With r2SCAN+rVV10, we obtain for CuAu-type copper indium telluride (remark: without LO-TO splitting) a maximum zone-center phonon frequency (no LO-TO splitting) of 182 cm^-1.
Calculations on tetragonal Sr2Ca2Sb2O in I4/mmm with r2SCAN+rVV10 (remark: without LO-TO splitting) yield a maximum zone-center phonon frequency (no LO-TO splitting) of 300 cm^-1.
With r²SCAN, we obtain for orthorhombic Sc3RhC4 in Immm (remark: has imaginary modes; without LO-TO splitting) a maximum zone-center phonon frequency (no LO-TO splitting) of 1111 cm^-1.
With r2SCAN+U, we obtain for rhombohedral MgMn(CO3)2 in R-3 (remark: without LO-TO splitting) a maximum zone-center phonon frequency (no LO-TO splitting) of 1443 cm^-1.
With r2SCAN+U, we obtain for triclinic CuMnO3 in P-1 (remark: without LO-TO splitting) a maximum zone-center phonon frequency (no LO-TO splitting) of 690 cm^-1.
With r²SCAN, we obtain for cubic Ni7Pt in Fm-3m (remark: without LO-TO splitting) a maximum zone-center phonon frequency (no LO-TO splitting) of 298 cm^-1.
With r2SCAN+rVV10, we obtain for trigonal Ba2CrTiSe6 in P-3m1 (remark: without LO-TO splitting) a maximum zone-center phonon frequency (no LO-TO splitting) of 275 cm^-1.
Calculations on orthorhombic BaCrF5 in P2_12_12_1 with r2SCAN+U (remark: without LO-TO splitting) yield a maximum zone-center phonon frequency (no LO-TO splitting) of 632 cm^-1.
With r2SCAN+U, we obtain for Ba5Sm8Mn4O21 in I4/m (remark: without LO-TO splitting) a maximum zone-center phonon frequency (no LO-TO splitting) of 586 cm^-1.
With r²SCAN, we obtain for rhombohedral SiO2 (silica) in R-3 (remark: without LO-TO splitting) a maximum zone-center phonon frequency (no LO-TO splitting) of 1208 cm^-1. In experiments on SiO2 (rutile (stishovite), P42/mnm), the highest zone-centre phonon is 967 cm⁻¹ (Raman scattering).
Calculations on monoclinic YFeF5 in C2/c with r2SCAN+U (remark: without LO-TO splitting) yield a maximum zone-center phonon frequency (no LO-TO splitting) of 542 cm^-1.
With r2SCAN+rVV10, we obtain for triclinic Cd(H2PO3)2·H2O in P-1 (remark: without LO-TO splitting) a maximum zone-center phonon frequency (no LO-TO splitting) of 3609 cm^-1.
Calculations on orthorhombic MnSeO4 (manganese selenate) in Pnma with r2SCAN+U (remark: without LO-TO splitting) yield a maximum zone-center phonon frequency (no LO-TO splitting) of 923 cm^-1.
Calculations on tetragonal K4U3MoO12 in I4/mmm with r2SCAN+U (remark: without LO-TO splitting) yield a maximum zone-center phonon frequency (no LO-TO splitting) of 801 cm^-1.
Calculations on hexagonal AlSe (aluminum monoselenide) in P6_3mc with r2SCAN+rVV10 (remark: without LO-TO splitting) yield a maximum zone-center phonon frequency (no LO-TO splitting) of 461 cm^-1.
Calculations on tetragonal YPt2Si2 in P4/nmm with r²SCAN (remark: without LO-TO splitting) yield a maximum zone-center phonon frequency (no LO-TO splitting) of 393 cm^-1.
Calculations on Ag2SO4 in I-42m with r²SCAN (remark: without LO-TO splitting) yield a maximum zone-center phonon frequency (no LO-TO splitting) of 1054 cm^-1.
Calculations on tetragonal C6H4MoN6O8Zn2 in I-42m with r2SCAN+rVV10 (remark: without LO-TO splitting) yield a maximum zone-center phonon frequency (no LO-TO splitting) of 3244 cm^-1.
Calculations on triclinic Bi3TaO7 in P-1 with r²SCAN (remark: without LO-TO splitting) yield a maximum zone-center phonon frequency (no LO-TO splitting) of 835 cm^-1.
With r2SCAN+rVV10, we obtain for LaAgSnTe3 in P21/m (remark: without LO-TO splitting) a maximum zone-center phonon frequency (no LO-TO splitting) of 134 cm^-1.
With PBEsol+U, we obtain for Na2Cu5Si4O14 in P-1 (remark: without LO-TO splitting) a maximum zone-center phonon frequency (no LO-TO splitting) of 998 cm^-1.
With r2SCAN+rVV10, we obtain for triclinic Cs4Ga2Se5 in P-1 (remark: without LO-TO splitting) a maximum zone-center phonon frequency (no LO-TO splitting) of 278 cm^-1.
With r²SCAN, we obtain for rhombohedral MgHf(SO4)3 in R3c (remark: has imaginary modes; without LO-TO splitting) a maximum zone-center phonon frequency (no LO-TO splitting) of 1381 cm^-1.
With r²SCAN, we obtain for monoclinic In5GaS6 in P2_1/m (remark: has imaginary modes; without LO-TO splitting) a maximum zone-center phonon frequency (no LO-TO splitting) of 342 cm^-1.